Calculated properties

optB88-vdW predicts that cubic perovskite NbBaO3 (space group Pm-3m) has an average volume per atom of 14.0 Å³/atom. As measured, NbBaO3 (Pm-3m) has a volume of 13.18 Å³/atom (diffraction). PBEsol predicts that ZnTi2N (space group P63/mmc) has an electronic density of states near the Fermi level (within about 0.4 eV) of 0.542 states/eV per atom. PET-OMat-S (machine-learned potential) predicts that L12 Pd3Ti has an average volume per atom of 15.1 Å³/atom. In experiments on Pd3Ti (Pm-3m), the volume is 13.94 Å³/atom (diffraction). PBEsol gives In3Al3Os2Hf4 (space group P-3m1) (2:2 superlattice) a Debye temperature from elastic constants of 334.4 K.